At the vdW-DF-cx level, PdGeS4 (P2/m, No. 10) shows a cell volume per atom of 19 Å3/atom.
According to r2SCAN+SOC, ordered Sn0.6Si0.3Ge0.1 (R3m, No. 160) (under an applied pressure of 6 GPa) has a cell volume per atom of 27 Å3/atom.
At the r2SCAN+SOC level, HfPd6In (P4/mmm) shows a cell volume per atom of 16 Å3/atom.
At the MACE-MPA-0 (machine-learned potential) level, CePt5 (P6/mmm, No. 191) shows a cell volume per atom of 19 Å3/atom. In the lab, it shows a volume of 18.19 Å³/atom (diffraction).
According to r2SCAN, FeCo3B2 (Fmm2, No. 42) has a cell volume per atom of 9 Å3/atom.
According to HISS, MgTi2Rh3 (P4/mmm, No. 123) has a cell volume per atom of 15 Å3/atom.
According to HSE12, CaCuPtSi2 (I-4m2, No. 119) has a cell volume per atom of 17 Å3/atom.
According to PBEsol, CaZnGa4O8 (F-43m, No. 216) has a cell volume per atom of 11 Å3/atom.
At the PET-OMat-S (machine-learned potential) level, Sr2MnO2Cl2 (I4/mmm, No. 139) (+0.8% [001] uniaxial strain) shows a cell volume per atom of 19 Å3/atom.
According to PET-OMAD-S (machine-learned potential), calcite-type MgCO3 has a cell volume per atom of 9 Å3/atom. Experimentally, it has a volume of 9.31 Å³/atom (297 K, diffraction).
According to optPBE-vdW, SiBiSe3 (P-31m, No. 162) has a cell volume per atom of 29 Å3/atom.
According to AM05, α-SnS (Pnma, No. 62) ((001) in-plane biaxial strain of +3%) has a cell volume per atom of 24 Å3/atom. As measured, unstrained SnS (Pnma) has a volume of 24.31 Å³/atom (diffraction).
According to M06-SX, In3GaAl2N6 (P3m1) has a cell volume per atom of 13 Å3/atom.
According to PBEsol, Mn8N (Fm-3m, No. 225) (remark: doubtful) has a cell volume per atom of 10 Å3/atom.
According to MACE-MPA-0 (machine-learned potential), TiRhCu (I4mm, No. 107) has a cell volume per atom of 14 Å3/atom.
At the PET-MAD-S 1.6 (machine-learned potential) level, RhPtZnCd (Pmmm, No. 47) shows a cell volume per atom of 15 Å3/atom.
According to MS-PBEl, Pt5AlGe (P4/mmm, No. 123) has a cell volume per atom of 15 Å3/atom.
According to LDA, ordered W0.5Mo0.5Si0.5Ge1.5 (Cm, No. 8) has a cell volume per atom of 14 Å3/atom.
At the r2SCAN+D3(BJ)-ATM level, Sr2Ca2Zn2BiAs3 (Cm, No. 8) shows a cell volume per atom of 26 Å3/atom.
According to PBEsol, Li2CaBr4 (C2/m, No. 12) has a cell volume per atom of 28 Å3/atom.
According to r2SCAN, CuNb2Sb3 (P-4m2, No. 115) has a cell volume per atom of 20 Å3/atom.
At the HSEsol level, L12 Co3Pt shows a cell volume per atom of 12 Å3/atom.
At the PBEsol level, Sc2TiN3 (Immm, No. 71) shows a cell volume per atom of 10 Å3/atom.
According to HSE06, zinc-blende Si0.5Ge0.5 (+2.25% [110] uniaxial strain) has a cell volume per atom of 22 Å3/atom.
According to HSEsol+SOC, Zn3Al (Pm-3m, No. 221) has a cell volume per atom of 15 Å3/atom.
At the PET-OMat-S (machine-learned potential) level, gamma′-TiNi3 shows a cell volume per atom of 12 Å3/atom. In the lab, TiNi3 (P63/mmc) shows a volume of 11.67 Å³/atom (diffraction).
At the PBEsol level, Ag2ZnSe4 (I41/a, No. 88) shows a cell volume per atom of 21 Å3/atom.
According to HSE06, BaScPt2Zn (I-4m2, No. 119) has a cell volume per atom of 23 Å3/atom.
At the LDA level, BAl3N2As2 (P3m1, No. 156) shows a cell volume per atom of 14 Å3/atom.
At the HSE06 level, ordered PbS0.25Se0.5Te0.25 (R3m, No. 160) shows a cell volume per atom of 30 Å3/atom.
At the HISS+SOC level, Hf2TaV3C4 (C2, No. 5) shows a cell volume per atom of 12 Å3/atom.
According to SCAN+rVV10, ordered Cd0.75Hg0.25Te (Amm2, No. 38) has a cell volume per atom of 36 Å3/atom.